Crystal	Symmetry	System	Method	Average volume per atom [Å³ per atom]	observed
uranium nitride chloride (UNCl)	P4/nmm, No. 129	+1% [001] uniaxial strain	GGA-PBEsol	17.0	unstrained UNCl (P4/nmm): volume 17.97 Å³/atom (diffraction)
L12 Ni3Ge	-	-	MS-B86bl	11.0	-